DFT results

formula; symmetry; system; method; remark; result; experiment
LiAsSe2(110) surface; C2/m, no. 12; 5.4 Å film; HSE06@PBE; -; calculated band gap 0.65 eV; bulk LiAsSe2 (Cc): band gap = 1.06 eV (powder)
chalcopyrite MgSiN2; I-42d; (110) surface, 8.1 Å film; rev-vdW-DF2; -; CBM depth below vacuum 3.12 eV; -
SnGeS2Se2; Pm; sheet, 1 layer; PBE+D3(BJ); -; "avg. NN distance r_NN 2.522 Å; distance between the outermost atomic planes 3.034 Å; a 3.629 Å; b-axis length 6.291 Å"; -
InGa3Se3S; P3m1, no. 156; point defect V_Ga^0 (site 3 of 3), 32-atom cell, from the pure elements; vdW-DF2; doubtful: it includes the strain energy of another functional's geometry; defect formation energy 2.11 eV; -